DFT (PBE) predicts that HfSnSi2O8 (Pm) has a volume of 10 Å³ per atom. WC predicts that MnFePd2 (I-4m2) has a volume of 14 Å³ per atom. r2SCAN meta-GGA predicts that VPbS2 (P63/mmc) ((11-20)-plane biaxial strain: -2%) has a volume of 20 Å³ per atom. MACE-MPA-0 (machine-learned potential) predicts that B2 CoFe (Pm-3m) has a volume of 12 Å³ per atom. In the lab, it shows a volume of 11.66 Å³/atom (diffraction). DFT (PBE) predicts that Cu2TaNbS6 (Pmc21) (uniaxial [010] strain of +0.8%) has a volume of 20 Å³ per atom. Tersoff (force field) predicts that zinc-blende SiGe (F-43m) (+2.4% biaxial strain in the (110) plane) has a volume of 22 Å³ per atom. DFT (PBEsol) gives TaCo (P-6m2) a volume of 14 Å³ per atom. r2SCAN meta-GGA predicts that HfNbCN (R3m) (uniaxial [1-100] strain of -3%) has a volume of 11 Å³ per atom.